Calculated properties

L12 FePd₃, W incorporated on the Fe sublattice (W_Fe), sublattice concentration 1/8; PBEsol+DMFT; long-time d-shell moment in the paramagnet (maximum over sites): 3.031 μB; maximum instantaneous local moment of a d shell: 3.138 μB
Ga3AlAs4 (P3m1), (11-20) surface, 6.0 Å film; DFT-PBEsol; valence band maximum below the vacuum level: 5.4 eV
BrCl₄Cs₂GeI (#107); DFT-PBEsol; single-crystal elastic constant C33: 12.68 GPa; single-crystal elastic constant C44: 8.04 GPa; max. Γ phonon freq. (computed cell): 287.4 1/cm; formation energy referenced to the I4mm phases of Cs₂GeCl₅I and Cs₂GeBr₅I: 0.934 meV/atom; Poisson's ratio from the Hill-averaged bulk and shear moduli: 0.270; longitudinal wave velocity of the polycrystalline aggregate: 2.247 km s⁻¹
GePd₅PtSi₂(010) (#38), 11.2 Å thick; DFT (LDA) (remark: doubtful: it includes the strain energy of another functional's geometry); γ_surf: 1.9 J/m²
IrPd₅(112̄0) (#187), 5.5 Å thick; DFT-r2SCAN; workfunction: 5.0 eV
Pt8Te (I4/mmm), (001) surface, 5.9 Å film; mBEEF (remark: doubtful: it includes the strain energy of another functional's geometry); γ_surf: 1.6 J/m²
Ta2Co (I4/mcm), (100) surface, 12.1 Å film; DFT-HSE06; calculated E_gap: 0.0 eV; vs experimental value: bulk Ta2Co (C16, I4/mcm): band gap = 0 eV (a metal, no gap)
MgZn2N2 (P-3m1), (10-11) surface, 10.2 Å film; DFT-PBEsol; γ_surf: 1.1 J/m²
LaN₂OTa (#11), C incorporated on the N sublattice (C_N) (4-fold site), sublattice concentration 1/12; DFT-HSE06; calculated maximum bandgap in the neighbourhood of the Fermi energy: 1.533 eV; calculated energy gap between occupied and unoccupied states: 1.533 eV; total magnetization of the cell: 1 μB; highest spin moment of any atom: 0.480 μB; vs experimental value: undoped LaN2OTa (C2/m): band gap = 1.99 eV (powder, diffuse reflectance)
CaRhZn (#12), neutral Rh-on-Zn antisite (Rh_Zn), 36 atoms per supercell, pure elements as reference; DFT-PBEsol (remark: doubtful: it relaxed to a cell whose proportions differ from the given one's by over 8%); formation energy E_f: 0.0 eV
Co₂Fe₃ (#139); r2SCAN+SOC; net spin moment: 2.4 μ_B/atom
Hf3TiGa2Si4 (Cm); BEEF-vdW; volume per atom: 17 Å³/atom